{"formula": "SrZnSbF", "sg": "P4/nmm", "xc": "r2SCAN", "density [g/cm³]": 5.58, "energy above competing phases [meV/atom]": -9, "cohesive energy [eV/atom]": 3.65}
{"formula": "Tm₃In", "sg": "Pm-3m", "xc": "r2SCAN", "remark": "4f moments left out", "net magnetic moment [μB per atom]": 0.4}
{"formula": "CH₂P₂Cl₄", "sg": "C2", "xc": "r²SCAN+D4", "volume [Å³ per atom]": 23}
{"formula": "TiFeCo2", "sg": "Pm-3m", "xc": "r2SCAN", "density [g/cm³]": 7.43, "energy above competing phases [meV/atom]": 4, "cohesive energy [eV/atom]": 5.01, "states at Fermi level [per eV per atom]": 0.30}
{"formula": "LiFeP", "sg": "Pnma", "xc": "r2SCAN", "computed band gap [eV]": 0.0}
{"formula": "CeB4", "sg": "P4/mbm", "case": "no spin", "xc": "r2SCAN", "volume [Å³ per atom]": 10, "lab value": "CeB4 (P4/mbm): volume 10.64 Å³/atom (diffraction)"}
{"formula": "LuScSi₂O₇", "sg": "C2", "xc": "r2SCAN", "formation energy [eV per atom]": -3.5}
{"formula": "NbAlB₄", "sg": "P6/mmm", "xc": "r2SCAN", "formation energy [eV per atom]": -0.4}
{"formula": "Rb2PdI5", "sg": "C2/m", "xc": "r²SCAN+rVV10", "net magnetic moment [μB per atom]": 0.0}
{"formula": "KCaSb", "sg": "F-43m", "xc": "r²SCANh", "computed band gap [eV]": 2.4}
{"formula": "Ca6NiAl2", "sg": "Immm", "xc": "r2SCAN", "density [g/cm³]": 2.16, "energy above competing phases [meV/atom]": 124, "cohesive energy [eV/atom]": 2.81}
{"formula": "Pd₃TeO₆", "sg": "P-3m1", "xc": "HSE06+D3", "net magnetic moment [μB per atom]": 0.0}
{"formula": "SrBrCl", "sg": "Pnma", "xc": "PBE", "formation energy [eV per atom]": -2.3}
{"formula": "Cs₂ZrI₄Cl₂", "sg": "I4/mmm", "xc": "r²SCAN+rVV10", "net magnetic moment [μB per atom]": 0.0}
{"formula": "YbYAs", "sg": "I4/mmm", "xc": "r²SCAN+rVV10", "net magnetic moment [μB per atom]": 0.0}
{"formula": "CoTcO₃", "sg": "P1", "xc": "r2SCAN", "largest atomic moment [μB]": 2.45, "magnetisation [T]": 0.00, "lead of parallel spins over the best other order [meV per magnetic atom]": -172}
{"formula": "Mn₈Al₇Si₉", "sg": "P4mm", "xc": "r2SCAN", "volume [Å³ per atom]": 12}
{"formula": "MnCr2Se4", "sg": "Fd-3m", "xc": "r2SCAN", "formation energy [eV per atom]": -0.9}
{"formula": "CsKS", "sg": "P4/nmm", "xc": "r2SCAN", "net magnetic moment [μB per atom]": 0.0}
{"formula": "Cu₂MgTiO₄", "sg": "C2/c", "xc": "HSE06", "computed band gap [eV]": 2.7}
{"formula": "P₃N₃Br₁₀", "sg": "Cm", "xc": "r²SCAN+rVV10", "volume [Å³ per atom]": 30}
{"formula": "Tl₅Tm₂Bi₃Te₁₀", "sg": "Cmcm", "xc": "HSE06", "remark": "4f levels left out", "computed band gap [eV]": 1.1}
{"formula": "(AsCl₃)(BrCl)(Cl₂)", "sg": "P-1", "xc": "r²SCAN+rVV10", "computed least direct gap [eV]": 2.65}
{"formula": "UO₂(OH)", "sg": "I4/m", "xc": "r²SCAN+U", "density [g/cm³]": 6.45}